Task: estimate the r2SCAN result for Gd5Pt2Sb in I4/mcm.
Answer: maximum atomic magnetic moment μ_max 7.27 Bohr magnetons, saturation magnetisation μ_0M_s 2.12 T, abs(P(EF)) 30 % and energy advantage of parallel spin alignment over the best alternative arrangement 8 meV per magnetic atom

Q: What does r²SCAN+rVV10 give for CsF2Tl in P4/nmm, No. 129?
A: The formation enthalpy is -2.32 eV per atom.

Q: What does HSE06 give for Ca3O2(OH)2 in R-3m?
A: The theoretical smallest direct gap is 5.94 eV.

Task: estimate the r2SCAN result for the (110) facet of Ca6O2SbSn in Fm-3m, No. 225 (differently terminated).
Answer: γ_surf 0.95 J m-2

Task: estimate the r2SCAN result for AuLu8Na7S16 in C2, No. 5.
Answer: mean atomic volume 22.0 Å³ per atom

Q: What does a learned potential, on a structure that the potential relaxed and DFT didn't give for Ge8Nb9 in P312, No. 149?
A: The volume of the MLFF-optimized structure without DFT optimization is 16.95 Å³ per atom, the MLFF formation energy E_form of the MLFF-optimised structure without DFT re-optimisation is -0.367 eV per atom and the machine-learned force field energy above the hull of competing phases (MLFF-optimised geometry, not optimised by DFT) is 141 meV per atom.

Q: What does VASP (PBE) give for AlGaAsSb/Ge (cation-first stacking, ε_Ge = −1%) (remark: positive if it keeps its carrier in the second material)?
A: The valence-band offset ΔEv is 0.506 eV and the CBO is -0.352 eV.

Q: What does HSE06 give for As2Cs2Pt in Cmcm, No. 63?
A: The theoretical smallest direct gap is 1.78 eV.

Q: What does r²SCAN+rVV10 give for TlLaTe2 in R-3m?
A: The net magnetization is 0.00 μB/atom.

Q: What does r²SCAN+rVV10 give for Br13HPb6 in C2/m, No. 12?
A: The mean atomic volume is 29.4 Å³ per atom.

Task: estimate the r²SCAN ΔSCF with a full core hole result for the H3CO-Si(O)(O)-O-Si-CCH dimer structure (ε = +1%).
Answer: O 1s core-level shift 0.28 eV and Si 2p binding energy shift of the right atom 1.44 eV

In the lab, C (Fd-3m) shows a band gap of 5.47 eV (diamond, 300 K).
Q: What does r2SCAN give for cubic diamond (C)?
A: The theoretical bandgap energy is 4.36 eV.

Q: What does r²SCAN, of the electrons alone, at long wavelengths give for LuO4Pa in I4_1/amd, No. 141?
A: The refr. index is 2.257 and the optical anisotropy Δn is 0.045.

Experimentally, BaHCl (P4/nmm) has a volume of 23.29 Å³/atom (diffraction).
Q: What does vdW-DF-cx give for BaHCl in P4/nmm?
A: The mean atomic volume is 22.4 Å³ per atom.

Task: estimate the r2SCAN result for the (100) facet of GaLaPd2 in Pnma, No. 62.
Answer: γ_surf 1.17 J m-2

Q: What does PBE give for the (100) facet of BaGeLiNi in P2_1/m, No. 11 (spin-paired calculation)?
A: The work function Φ is 2.61 eV.

Experiment gives F3Sc (Pm-3m) a volume of 16.15 Å³/atom (300 K, diffraction).
Q: What does r²SCAN+rVV10 give for cubic F3Sc?
A: The mean atomic volume is 16.3 Å³ per atom.

Q: What does r²SCAN+rVV10 give for the (041) facet of InNSr2 in Cmcm, No. 63?
A: The work function Φ is 2.87 eV.

Q: What does r2SCAN give for ZrGeSb in P4/nmm?
A: The formation enthalpy is -0.65 eV per atom.

Task: estimate the VASP (PBEsol, Makov-Payne) result for threefold vacancy beside Ta and Sc in HfO2 at Δμ(O) = −4 eV.
Answer: trap depth Et for the first electron 1.37 eV, relaxation energy for the first trapped electron 1.12 eV, E_opt of the first trapped electron 2.48 eV, defect correlation energy U 0.192 eV and Eb 0.574 eV

Q: What does r²SCAN+rVV10 give for the (01-15) facet of CaMo2N3 in R3m, No. 160?
A: The γ_surf is 1.79 J m-2.

Q: What does r2SCAN give for As2K2Pt in Cmcm, No. 63?
A: The mean atomic volume is 28.1 Å³ per atom.

Q: What does PBE give for Hf4Mo9Re3Y2 in P-3m1, No. 164?
A: The atomisation energy per atom is 6.49 eV per atom and the D(EF) is 0.55 per eV per atom.

Q: What does r²SCAN+rVV10 give for AlInO6W in P312, No. 149?
A: The mass density is 7.45 g/cm3, the decomposition energy (negative if stable) is 90 meV per atom and the atomisation energy per atom is 5.96 eV per atom.